Compound  Symmetry  Case  experiment  Theory  Calculated band gap Eg [eV]
Pb₄SnSe₃Te₂  #8  -  -  PW91  0.40
Sc₂InN₃  #164  -  -  HSEsol  2.09
Ti3Co2Al2  C2/m  +0.75% biaxial strain in the (001) plane  -  PBEsol  0.00
TiMoN2  P-3m1  on the lattice of ZrMoN2  -  r²SCAN  0.00
Na₄H₃F  #221  uniaxial ε_[110] = +1%, ε⊥ = 0  -  PBEsol  3.63
Zr₂GeSiO₈  #115  (100) plane strained biaxially by +3%, remaining dimensions unchanged  -  PBE0@PBE  6.95
AlB₃P₄  #215  -  -  PBE0  2.31
Li₂GeO₃  #36  (010) plane strained biaxially by +1%  unstrained Li2GeO3 (Cmc21): optical gap 6.0 eV  r²SCAN  4.45
2H-SnS₂  -  (0001) plane strained biaxially by +3%, remaining dimensions unchanged  unstrained SnS2 (hexagonal, P-3m1): band gap 2.22 eV (300 K)  HSE06@PBE  1.87
WSnS3Se  P3m1  -2% biaxial strain in the (0001) plane  -  vdW-DF-C09  0.00
Mg₂Cd₂CaZnSe₆  #8  -  -  r2SCAN+D3(BJ)-ATM  2.08
ZnAl2ZrN4  Pm  at 9 GPa  -  PBEsol  2.57